Simulation summary

At the r2SCAN+rVV10 level, Ruddlesden-Popper distrontium titanate shows an energy of formation of -3.42 eV/atom. As measured, it has a formation enthalpy of -2288 kJ/mol (298 K, Kubaschewski's thermochemical tables).